According to r²SCAN+rVV10, the (01-12) Cl3InSn surface (R-3, no. 148) has an electron affinity Eea calculated with a semilocal XC functional of 2.82 eV and an ionization potential (semilocal DFT) of 5.74 eV.
According to r²SCAN+rVV10, the (001) PbS3 surface (P2_1/m, no. 11) (remark: from the mean of two faces 0.6 eV apart) has an electron affinity Eea calculated with a semilocal XC functional of 4.32 eV and an ionization potential (semilocal DFT) of 4.68 eV.
At the r²SCAN+rVV10 level, the (21-31) CoLa6O12 surface (R-3, no. 148) (remark: the crystal distorts in a learned potential) shows an electron affinity Eea calculated with a semilocal XC functional of 5.22 eV and an ionization potential (semilocal DFT) of 5.43 eV.
According to r²SCAN+rVV10, the (11-20) La2MgNiO6 surface (R-3, no. 148) has an electron affinity Eea calculated with a semilocal XC functional of 5.06 eV and an ionization potential (semilocal DFT) of 6.73 eV.
At the r2SCAN meta-GGA level, the (100) xenotime O4PY surface shows an electron affinity Eea calculated with a semilocal XC functional of 1.36 eV and an ionization potential (semilocal DFT) of 7.96 eV.
According to r²SCAN+rVV10, the (010) InNaO8W2 surface (P2/c, no. 13) has an electron affinity Eea calculated with a semilocal XC functional of 3.64 eV and an ionization potential (semilocal DFT) of 7.36 eV.
According to r²SCAN+rVV10, the (10-14) InNaS2 surface (R-3m, no. 166) has an electron affinity Eea calculated with a semilocal XC functional of 3.37 eV and an ionization potential (semilocal DFT) of 5.73 eV.
At the r²SCAN+rVV10 level, the (111) Ca2GdO6Ru surface (C2/m, no. 12) (remark: about 1.1 eV less on a face of like energy) shows an electron affinity Eea calculated with a semilocal XC functional of 4.09 eV and an ionization potential (semilocal DFT) of 5.19 eV.
At the r²SCAN+rVV10 level, the (11-1) Cd2SeTe3Zn2 surface (C2, no. 5) shows an electron affinity Eea calculated with a semilocal XC functional of 4.08 eV and an ionization potential (semilocal DFT) of 5.48 eV.
At the r²SCAN+rVV10 level, the (0001) MoS2 surface (P6_3/mmc, no. 194) shows an electron affinity Eea calculated with a semilocal XC functional of 4.49 eV and an ionization potential (semilocal DFT) of 5.27 eV. In experiments on MoS2 (2H monolayer, P63/mmc), the ionisation energy is 6.02 eV (monolayer, UPS). In experiments on MoS2 (P63/mmc), the electron affinity is 4 eV.
According to r²SCAN+rVV10, the (100) CdCu2Se2SiTe2 surface (C2, no. 5) has an electron affinity Eea calculated with a semilocal XC functional of 3.91 eV and an ionization potential (semilocal DFT) of 4.64 eV.
According to r²SCAN+rVV10, the (100) orthorhombic LaO3Sc surface has an electron affinity Eea calculated with a semilocal XC functional of 1.77 eV and an ionization potential (semilocal DFT) of 6.28 eV.
At the r²SCAN+rVV10 level, the (01-12) surface of Li2Ta4O11 (R-3c) (remark: about 1.8 eV less on a face of like energy) shows an electron affinity Eea calculated with a semilocal XC functional of 4.54 eV and an ionization potential (semilocal DFT) of 8.52 eV.
According to r²SCAN+rVV10, the (110) chalcopyrite AlCuTe2 surface has an electron affinity Eea calculated with a semilocal XC functional of 3.29 eV and an ionization potential (semilocal DFT) of 4.99 eV.
At the r²SCAN+rVV10 level, the (100) surface of RbNbSBr4 (C2) shows an electron affinity Eea calculated with a semilocal XC functional of 5.23 eV and an ionization potential (semilocal DFT) of 7.10 eV.
At the r2SCAN meta-GGA level, the (100) CaO4Y2 surface (Fd-3m, no. 227) shows an electron affinity Eea calculated with a semilocal XC functional of 0.49 eV and an ionization potential (semilocal DFT) of 5.29 eV.
According to r²SCAN+rVV10, the (100) AsCrO4 surface (Pnma, no. 62) (remark: about 1.4 eV more on a face of like energy; a learned potential puts a cut that couldn't be used 0.24 J/m² lower) has an electron affinity Eea calculated with a semilocal XC functional of 3.48 eV and an ionization potential (semilocal DFT) of 5.91 eV.
According to r²SCAN+rVV10, the (110) CdCl4Li2 surface (Imma, no. 74) has an electron affinity Eea calculated with a semilocal XC functional of 3.33 eV and an ionization potential (semilocal DFT) of 7.70 eV.
According to r²SCAN+rVV10, the (112) BaTe2 surface (I4/mcm, no. 140) has an electron affinity Eea calculated with a semilocal XC functional of 3.25 eV and an ionization potential (semilocal DFT) of 3.97 eV.
At the r²SCAN+rVV10 level, the (11-1) S8V5 surface (C2/m, no. 12) shows an electron affinity Eea calculated with a semilocal XC functional of 5.33 eV and an ionization potential (semilocal DFT) of 5.48 eV.
At the r²SCAN+rVV10 level, the (110) RuSi2 surface (Cmce, no. 64) shows an electron affinity Eea calculated with a semilocal XC functional of 3.95 eV and an ionization potential (semilocal DFT) of 4.73 eV.
At the r²SCAN+rVV10 level, the (110) surface of SnGeO4 (Cmmm) shows an electron affinity Eea calculated with a semilocal XC functional of 6.71 eV and an ionization potential (semilocal DFT) of 8.20 eV.
According to r²SCAN+rVV10, the (010) surface of KCu2NbSe4 (Ama2) has an electron affinity Eea calculated with a semilocal XC functional of 2.96 eV and an ionization potential (semilocal DFT) of 4.56 eV.
According to r²SCAN+rVV10, the (100) Ag2SSnTe2 surface (Cmc2_1, no. 36) has an electron affinity Eea calculated with a semilocal XC functional of 4.69 eV and an ionization potential (semilocal DFT) of 4.95 eV.
According to r²SCAN+rVV10, the (01-12) CaF6Sn surface (R-3, no. 148) has an electron affinity Eea calculated with a semilocal XC functional of 4.01 eV and an ionization potential (semilocal DFT) of 10.59 eV.
According to r²SCAN+rVV10, the (010) BBaF5 surface (Pmn2_1, no. 31) has an electron affinity Eea calculated with a semilocal XC functional of 1.87 eV and an ionization potential (semilocal DFT) of 10.63 eV.
At the r2SCAN meta-GGA level, the (111) Ca2O4Ti surface (Pbam, no. 55) (remark: the crystal distorts in a learned potential) shows an electron affinity Eea calculated with a semilocal XC functional of 1.75 eV and an ionization potential (semilocal DFT) of 4.86 eV.
According to r2SCAN meta-GGA, the (110) BeTe surface (F-43m, no. 216) has an electron affinity Eea calculated with a semilocal XC functional of 3.05 eV and an ionization potential (semilocal DFT) of 5.43 eV.
According to r2SCAN meta-GGA, the (11-1) Ba2LaO6Ta surface (C2/m, no. 12) (remark: edges about 1.0 eV deeper on a face of like energy) has an electron affinity Eea calculated with a semilocal XC functional of 0.51 eV and an ionization potential (semilocal DFT) of 4.65 eV.
At the r²SCAN+rVV10 level, the (100) surface of zircon-type ScAsO4 (I41/amd) shows an electron affinity Eea calculated with a semilocal XC functional of 3.70 eV and an ionization potential (semilocal DFT) of 8.40 eV.
According to r²SCAN+rVV10, the (110) Bi2MoO6 surface (C2/m, no. 12) (remark: about 1.1 eV more on a face of like energy; the crystal distorts in a learned potential) has an electron affinity Eea calculated with a semilocal XC functional of 4.31 eV and an ionization potential (semilocal DFT) of 6.07 eV.
According to r²SCAN+rVV10, the (110) InLiO4Sn surface (Imma, no. 74) has an electron affinity Eea calculated with a semilocal XC functional of 3.71 eV and an ionization potential (semilocal DFT) of 6.58 eV.